First-principles data

Task: estimate the GFN1-xTB (tight binding) result for wurtzite GaN (P63mc) (+4.5% shear strain between [1-100] and [0001]).
Answer: energy relative to the unstrained cell 3.454 meV/atom and shear stress 1.893 GPa

Task: estimate the GGA-PBEsol result for SnGe (F-43m).
Answer: density 5.574 g/cm³, mean distance to the nearest neighbour 2.645 Å, lattice constant a 6.109 Å and mean distance from the Sn site to its 4 nearest neighbours 2.645 Å

Task: estimate the GFN1-xTB (tight binding) result for tin (Sn) (I4/mmm, #139).
Answer: volume 36 Å³ per atom
Experiment gives Sn (I41/amd) a volume of 27.05 Å³/atom (diffraction).

Q: What does GGA-PBE give for RuCoPdSi6 (I4mm, #107)?
A: The density is 5.461 g/cm³, the mean distance to the nearest neighbour is 2.383 Å, the lattice constant a is 3.836 Å, the lattice constant c is 17.97 Å and the mean distance from the Pd site to its 8 nearest neighbours is 2.522 Å.

Task: estimate the r²SCAN result for Ti2CrMoAl12 (P4/mmm, #123) (+2.25% uniaxial strain along [100], other dimensions held).
Answer: net magnetic moment 0.1 μB per atom

Task: estimate the PET-MAD-S 1.6 (machine-learned potential) result for TaNbV3Mn (R3m, #160) (+2% biaxial strain in the (0001) plane).
Answer: energy relative to the unstrained cell 11.53 meV/atom and mean in-plane stress, positive in tension 6.554 GPa

Task: estimate the EAM (force field) result for L10 NiFe (at 5 GPa).
Answer: volume 10 Å³ per atom
Experiment gives NiFe (P4/mmm) at ambient pressure a volume of 11.49 Å³/atom (diffraction).

Task: estimate the GGA-PBEsol result for Hf2TiVSi4 (Pmm2).
Answer: formation energy -0.5 eV per atom

Q: What does GGA-PBEsol give for yttrium orthoaluminate (YAlO3) (R-3c, #167) (remark: doubtful)?
A: The static dielectric constant is 56.
As measured, YAlO3 (phase not stated) has a static permittivity of 16 (77 K, at 10 GHz).

Q: What does r²SCAN give for HfSiC2 (R3m) (remark: doubtful: the cell is unstable against strain in DFT)?
A: The shear modulus (Hill average) is 37.67 GPa, the Young's modulus (Hill average) is 105.3 GPa, the elastic constant C11 is 302.2 GPa, the elastic constant C12 is 91.88 GPa, the elastic constant C13 is 97.24 GPa and the elastic constant C33 is 384.9 GPa.

Q: What does PBE+D3(BJ) give for BeGeSb2 (P3m1, #156)?
A: The density of states within about 0.2 eV of the Fermi level is 0.151 states/eV per atom and the mean Fermi velocity is 4.776 10⁵ m/s.

Task: estimate the PET-OMAD-S (machine-learned potential) result for ordered AlP0.5As0.5 (R3m, #160).
Answer: volume 22 Å³ per atom

Q: What does GGA-PBE give for PtTe2 (P-3m1) (-1% biaxial strain in the (10-10) plane)?
A: The lowest optical phonon at the zone centre (negative if imaginary) is 99.23 cm⁻¹.

Task: estimate the GGA-PBEsol result for GaAl2PAs2 (P3m1, #156) (at 2 GPa).
Answer: volume 21 Å³ per atom

Task: estimate the PET-OMat-S (machine-learned potential) result for Ni3AgMg4 (Cmmm, #65).
Answer: formation energy -0.2 eV per atom

Q: What does vdW-DF give for AlB3N4 (Pmm2, #25) (remark: doubtful: it includes the strain energy of another functional's geometry)?
A: The formation energy is -1.1 eV per atom.

Q: What does GGA-PBE give for ordered PtGe0.25Si0.75 (Pm, #6)?
A: The lattice constant a is 5.712 Å, the lattice constant b is 3.649 Å, the lattice constant c is 6.048 Å, the density is 12.35 g/cm³, the mean distance to the nearest neighbour is 2.447 Å and the β of the conventional cell is 90.20 °.

Task: estimate the GLLB-SC result for Hg2As3I (C2/c, #15).
Answer: calculated smallest direct gap 1.241 eV

Task: estimate the GGA-PBE result for MnZn2Te3 (Cm, #8) (+1.6% uniaxial strain along [100]).
Answer: lattice constant a 7.607 Å, lattice constant b 13.21 Å, lattice constant c 4.437 Å, density 5.210 g/cm³, mean distance to the nearest neighbour 2.684 Å and shortest distance from Te to its first shell of neighbours 2.677 Å

Q: What does vdW-DF-C09 give for rutile-type chromium dioxide?
A: The net magnetic moment is 0.7 μB per atom.
In the lab, it shows a saturation moment per atom of 0.667 μB (0 K).

Task: estimate the GGA-PBE result for LaFe10Ga3 (Fmm2).
Answer: lattice constant a 11.50 Å, lattice constant b 11.66 Å and lattice constant c 11.71 Å

Q: What does GGA-PBE give for hexagonal GdH3O3 (-1% biaxial strain in the (0001) plane)?
A: The volume is 9 Å³ per atom.
Experiment gives unstrained GdH3O3 (P63/m) a volume of 9.00 Å³/atom (diffraction).

Q: What does PBE+D3(BJ) give for high tridymite (silica) (+1.6% biaxial strain in the (10-10) plane)?
A: The calculated band gap is 5.3 eV.
Experiment gives unstrained SiO2 (amorphous, fused silica) a band gap of 9.0 eV (298 K).

Task: estimate the MACE-MPA-0 (machine-learned potential) result for PdGeAs (F-43m) (on the lattice of NiGeAs).
Answer: lowest optical phonon at the zone centre (negative if imaginary) 177.3 cm⁻¹

Q: What does r²SCAN give for ScPb2TaO6 (Pmm2, #25)?
A: The mean electron effective mass is 0.34 electron masses.

Q: What does MACE-MPA-0 (machine-learned potential) give for ordered Sn0.1Si0.4Ge0.5 (R3m, #160) (+1% biaxial strain in the (11-20) plane)?
A: The energy relative to the unstrained cell is 2.043 meV/atom and the mean in-plane stress, positive in tension is 1.396 GPa.

Q: What does PET-MAD-S 1.6+D3(BJ) (machine-learned potential) give for ordered Ga0.75In0.25Sb (P3m1, #156)?
A: The lowest optical phonon at the zone centre (negative if imaginary) is 32.93 cm⁻¹.

Task: estimate the LDA result for ordered InSe0.5S0.5 (Pm, #6) (+2.4% biaxial strain in the (001) plane).
Answer: calculated band gap 0.0 eV

Q: What does r²SCAN give for a sheet of Bi2Sb2SeS3Te2?
A: The ionization potential is 6.0 eV.

Q: What does GGA-PBEsol give for ordered Hf0.5Zr0.5O2 (I-4m2, #119)?
A: The volume is 14 Å³ per atom.

Task: estimate the GGA-PBE result for ordered Cd0.4Zn0.6O (R3m, #160).
Answer: formation energy -1.2 eV per atom

Q: What does r²SCAN give for Pt3Cd4 (C2/m, #12) (-1.5% biaxial strain in the (001) plane)?
A: The density of states at the Fermi level is 0.374 states/eV per atom, the energy relative to the unstrained cell is 2.700 meV/atom and the mean in-plane stress, positive in tension is -1.399 GPa.